DFT results

crystal & symmetry & system & experiment & method & result \\
\hline
damiaoite (In₂Pt) & - & - & volume 21.37 Å³/atom (diffraction) & DFT-LDA & volume 21.1 Å³ per atom \\
antifluorite Li₂Se & Fm3̄m & - & volume 18.05 Å³/atom (diffraction) & DFT-LDA & volume 16.7 Å³ per atom \\
fluorite-type NbH₂ & - & - & - & GGA-PBEsol & resistivity ρ at 300 K 11.4 μΩ cm \\
AuAg₂ & R3̄m & - & - & r²SCAN & electronic density of states near the Fermi level (within about 0.2 eV) 0.259 states/eV per atom; average band velocity magnitude at EF 13.51 10⁵ m/s; free-carrier plasma energy averaged over all directions 8.729 eV; ab-plane unscreened plasma frequency 9.115 eV; ωp ∥ c 7.899 eV; product of resistivity and electron mean free path, averaged over directions 8.985 10⁻¹⁶ Ω m² \\
VNbB & P3m1 & in the NbVC lattice & - & GGA-PBEsol & electronic density of states near the Fermi level (within about 0.2 eV) 0.676 states/eV per atom; average band velocity magnitude at EF 3.610 10⁵ m/s; free-carrier plasma energy averaged over all directions 4.677 eV; ab-plane unscreened plasma frequency 5.166 eV; ωp ∥ c 3.500 eV; product of resistivity and electron mean free path, averaged over directions 8.963 10⁻¹⁶ Ω m² \\
NaTlO2 & R-3m & - & - & DFT-LDA & computed band gap Eg 0.70 eV \\
Os & P63/mmc & at 4.5 GPa & Os (hcp, P63/mmc) at ambient pressure: resistivity 9.09 μΩ cm (295 K) & r²SCAN & resistivity ρ at 300 K 6.9 μΩ cm \\
Al₂TaRu & I4/mmm & - & - & GGA-PBEsol & volume 15.1 Å³ per atom \\